DFT results

We ran r2SCAN on Ag₃Mg₂F₇ (I4/mmm) and found that its bulk-to-shear modulus ratio is 4.81, its compressional wave velocity is 4.43 km s⁻¹, its vt is 1.79 km s⁻¹, its average sound speed v_avg is 2.02 km s⁻¹, its T_Debye is 258 K and its minimum lattice thermal conductivity κ_min is 0.82 W m-1 K-1.

We ran r2SCAN+rVV10 on MnTa₂S₆ (P-1) and found that its Ta–S nearest-neighbor distance is 2.30 angstrom and its Mn–S nearest-neighbor distance is 2.49 angstrom.

We ran r2SCAN on Hf3Pd7 (C2/m) and found that its E_f is -0.8 eV per atom.

When Li₆CrBr₈ (I4/mmm) is calculated with r2SCAN+U, the net magnetic moment μ is 0.3 Bohr magnetons per atom.

We ran r2SCAN on NaCuHfTe2S (Cmcm) and found that its tellurium electric field gradient (Vzz) is 9.43 ×10²¹ V/m², its asymmetry parameter η of the Te EFG tensor is 0.55, its sulfur electric field gradient (Vzz) is -2.78 ×10²¹ V/m², its asymmetry parameter η of the S EFG tensor is 0.98, its absolute value of the nuclear quadrupole coupling constant of sulfur is 4.67 MHz and its highest nuclear quadrupole resonance frequency of sulfur is 2.68 MHz.

We ran r2SCAN on Ca₃Pt₇B₂ (R-3m) and found that its ωp is 3.05 eV, its square root of the mean-square Fermi velocity is 5.58 ×10⁵ m/s, its ρ·λ is 31.8 ×10⁻¹⁶ Ω m², its min. plasma freq. is 2.60 eV, its maximum Drude plasma frequency is 3.80 eV and its product of resistivity and electron mean free path along the most favourable axis is 22.4 ×10⁻¹⁶ Ω m².

We ran r2SCAN+rVV10 on C₁₆H₈I₂N₂O₂ (P2₁/c) and found that its volume is 12 Å³ per atom. Measurements on it find a volume of 12.25 Å³/atom (273 K, diffraction).

When CoAuF6 (P-1) is calculated with r2SCAN+U+rVV10, the compression modulus is 34 GPa.

We ran r2SCAN on thiospinel CoRh₂S₄ and found that its calculated electronic band gap is 0.5 eV.

We ran r2SCAN on Ba4Bi3SbO12 (C2/m) and found that its Sb–O nearest-neighbor distance is 2.00 angstrom, its Bi–O nearest-neighbor distance is 2.12 angstrom and its Ba–O nearest-neighbor distance is 2.70 angstrom.

We ran r2SCAN+U on MgV₄O₁₀ (P-1) and found that its electron DOS mass mde is 17 m0, its effective conduction band density of states (300 K) is 1.8e+21 cm^-3, its ΔE to next CB (same spin) is 0.01 eV, its mh is 14 m0, its hole density-of-states effective mass is 12 m0 and its valence-band effective DOS at room temperature is 1.1e+21 cm^-3.

When RbNbS₃ (Cmc2₁) is calculated with r2SCAN+SOC, the spin splitting of the valence band is 0.00 meV and the CB spin splitting is 0.00 meV.